First-principles data

Crystal & Space group & Theory & Remark & Result & experimental value \\
\hline
CrZrSbO6 & #102 & hybrid DFT (HSE06) & - & maximum magnetic moment on an individual atom 2.47 μB; saturation magnetization 0.00 T; ferromagnetic stabilization energy relative to the lowest competing magnetic order -2 meV per magnetic atom & - \\
VFe15P64 & #5 & DFT (r2SCAN) & the magnetic order is undecided & maximum magnetic moment on an individual atom 1.72 μB; saturation magnetization 0.03 T; ferromagnetic stabilization energy relative to the lowest competing magnetic order -1 meV per magnetic atom & - \\
Lu3Fe4Ge4 & #71 & DFT (r2SCAN) & - & maximum magnetic moment on an individual atom 2.60 μB; saturation magnetization 0.00 T; abs(P(E_F)) 0.00 %; ferromagnetic stabilization energy relative to the lowest competing magnetic order -73 meV per magnetic atom & - \\
YZrSn & I4/mmm & DFT (r2SCAN) & - & maximum magnetic moment on an individual atom 0.67 μB; saturation magnetization 0.22 T; abs(P(E_F)) 12 %; ferromagnetic stabilization energy relative to the lowest competing magnetic order 21 meV per magnetic atom & - \\
Sr3BiO6 & #148 & DFT (r2SCAN) & - & maximum magnetic moment on an individual atom 0.17 μB; saturation magnetization 0.07 T; abs(P(E_F)) 100 %; ferromagnetic stabilization energy relative to the lowest competing magnetic order 12 meV per magnetic atom & - \\
MnCo5Ga4 & #123 & DFT (r2SCAN) & - & maximum magnetic moment on an individual atom 3.30 μB; saturation magnetization 0.48 T; abs(P(E_F)) 11 %; ferromagnetic stabilization energy relative to the lowest competing magnetic order 6 meV per magnetic atom & - \\
Dy2Ga2Al & #12 & DFT (r2SCAN) & 4f moments left out & maximum magnetic moment on an individual atom 0.12 μB; saturation magnetization 0.07 T; abs(P(E_F)) 21 % & - \\
CaCrF4 & #140 & DFT-PBEsol & - & maximum magnetic moment on an individual atom 2.97 μB; saturation magnetization 0.00 T; ferromagnetic stabilization energy relative to the lowest competing magnetic order -2 meV per magnetic atom & - \\
Fe3GaAl2 & #123 & DFT (r2SCAN) & - & maximum magnetic moment on an individual atom 2.53 μB; saturation magnetization 0.00 T; abs(P(E_F)) 0.00 %; ferromagnetic stabilization energy relative to the lowest competing magnetic order -123 meV per magnetic atom & - \\
La6Sn3O2 & #65 & DFT (r2SCAN) & the magnetic order is undecided & maximum magnetic moment on an individual atom 0.13 μB; saturation magnetization 0.10 T; abs(P(E_F)) 42 % & - \\
CdCl2-type NiCl2 & R-3m & r²SCAN+rVV10 & - & maximum magnetic moment on an individual atom 1.59 μB; saturation magnetization 0.00 T; ferromagnetic stabilization energy relative to the lowest competing magnetic order -2 meV per magnetic atom & ordered moment = 2.11 μB (CdCl2 type, for Ni) \\
Li4Ni3Sn(PO4)4 & #6 & r²SCAN+U+rVV10 & the magnetic order is undecided & maximum magnetic moment on an individual atom 1.72 μB; saturation magnetization 0.08 T; ferromagnetic stabilization energy relative to the lowest competing magnetic order -7 meV per magnetic atom & - \\
Mn3Pd7 & #12 & DFT (r2SCAN) & - & maximum magnetic moment on an individual atom 4.19 μB; saturation magnetization 0.00 T; abs(P(E_F)) 0.00 %; ferromagnetic stabilization energy relative to the lowest competing magnetic order -46 meV per magnetic atom & - \\
Mg18Zn8FeO27 & #12 & DFT (r2SCAN) & the magnetic order is undecided & maximum magnetic moment on an individual atom 3.39 μB; saturation magnetization 0.09 T; ferromagnetic stabilization energy relative to the lowest competing magnetic order 0.0 meV per magnetic atom & - \\
Ba5LaIr4O18 & P1 & DFT (r2SCAN) & - & maximum magnetic moment on an individual atom 0.95 μB; saturation magnetization 0.03 T; ferromagnetic stabilization energy relative to the lowest competing magnetic order -51.2 meV per magnetic atom & - \\
GdAg3Se3 & #148 & DFT (r2SCAN) & - & maximum magnetic moment on an individual atom 6.98 μB; saturation magnetization 0.00 T; ferromagnetic stabilization energy relative to the lowest competing magnetic order -3 meV per magnetic atom & - \\
Ce2PI2 & #164 & r²SCAN+D4 & the magnetic order is undecided & maximum magnetic moment on an individual atom 1.03 μB; saturation magnetization 0.15 T; abs(P(E_F)) 29 %; ferromagnetic stabilization energy relative to the lowest competing magnetic order 0.0 meV per magnetic atom & - \\
Pt3V(SO4)4 & P-1 & DFT (r2SCAN) & the magnetic order is undecided & maximum magnetic moment on an individual atom 2.13 μB; saturation magnetization 0.10 T & - \\
Ca2NiWO6 & P21/c & r²SCAN+U+rVV10 & - & maximum magnetic moment on an individual atom 1.70 μB; saturation magnetization 0.00 T; ferromagnetic stabilization energy relative to the lowest competing magnetic order -11 meV per magnetic atom & ordered moment = 1.94 μB (for Ni, at 10 K, by neutron diffraction, on a powder) \\
FeCoAl & P3m1 & DFT (r2SCAN) & - & maximum magnetic moment on an individual atom 2.81 μB; saturation magnetization 1.11 T; abs(P(E_F)) 38 %; ferromagnetic stabilization energy relative to the lowest competing magnetic order 11 meV per magnetic atom & - \\
RaCo2V2O8 & I41/acd & r²SCAN+U & - & maximum magnetic moment on an individual atom 2.60 μB; saturation magnetization 0.00 T; ferromagnetic stabilization energy relative to the lowest competing magnetic order -11 meV per magnetic atom & - \\
GaSi31O64 & #5 & DFT (r2SCAN) & the magnetic order is undecided & maximum magnetic moment on an individual atom 0.15 μB; saturation magnetization 0.01 T; ferromagnetic stabilization energy relative to the lowest competing magnetic order 23 meV per magnetic atom & - \\
FeCo2Ge2 & #51 & DFT (r2SCAN) & the magnetic order is undecided & maximum magnetic moment on an individual atom 2.75 μB; saturation magnetization 0.67 T; abs(P(E_F)) 46 %; ferromagnetic stabilization energy relative to the lowest competing magnetic order 3 meV per magnetic atom & - \\
LaCoSb2 & #129 & r²SCAN+rVV10 & - & maximum magnetic moment on an individual atom 1.43 μB; saturation magnetization 0.00 T; abs(P(E_F)) 0.00 %; ferromagnetic stabilization energy relative to the lowest competing magnetic order -21 meV per magnetic atom & - \\
NiAl2Se4 & P-3m1 & r²SCAN+rVV10 & - & maximum magnetic moment on an individual atom 1.36 μB; saturation magnetization 0.00 T; ferromagnetic stabilization energy relative to the lowest competing magnetic order -33 meV per magnetic atom & - \\
VTe4 & #124 & r²SCAN+rVV10 & - & maximum magnetic moment on an individual atom 1.83 μB; saturation magnetization 0.00 T; ferromagnetic stabilization energy relative to the lowest competing magnetic order -56 meV per magnetic atom & - \\
YMnIr & Pnma & r²SCAN+rVV10 & - & maximum magnetic moment on an individual atom 3.84 μB; saturation magnetization 0.00 T; abs(P(E_F)) 0.00 %; ferromagnetic stabilization energy relative to the lowest competing magnetic order -250 meV per magnetic atom & - \\
Fe4Ni3 & #139 & DFT (r2SCAN) & - & maximum magnetic moment on an individual atom 2.94 μB; saturation magnetization 1.96 T; abs(P(E_F)) 56 %; ferromagnetic stabilization energy relative to the lowest competing magnetic order 33 meV per magnetic atom & - \\
U2PdC2 & #139 & r²SCAN+rVV10 & the magnetic order is undecided & maximum magnetic moment on an individual atom 1.33 μB; saturation magnetization 0.50 T; abs(P(E_F)) 44 %; ferromagnetic stabilization energy relative to the lowest competing magnetic order 0.0 meV per magnetic atom & - \\
Ni4Cu5 & #164 & r²SCAN+rVV10 & the magnetic order is undecided & maximum magnetic moment on an individual atom 0.82 μB; saturation magnetization 0.00 T; abs(P(E_F)) 0.00 %; ferromagnetic stabilization energy relative to the lowest competing magnetic order -1 meV per magnetic atom & - \\
Ca4Ti4O11 & #1 & DFT (r2SCAN) & - & maximum magnetic moment on an individual atom 0.30 μB; saturation magnetization 0.10 T; abs(P(E_F)) 75 %; ferromagnetic stabilization energy relative to the lowest competing magnetic order 20 meV per magnetic atom & - \\
CoSc8Al7F48 & #148 & PBE0 & the magnetic order is undecided & maximum magnetic moment on an individual atom 3.22 μB; saturation magnetization 0.05 T & - \\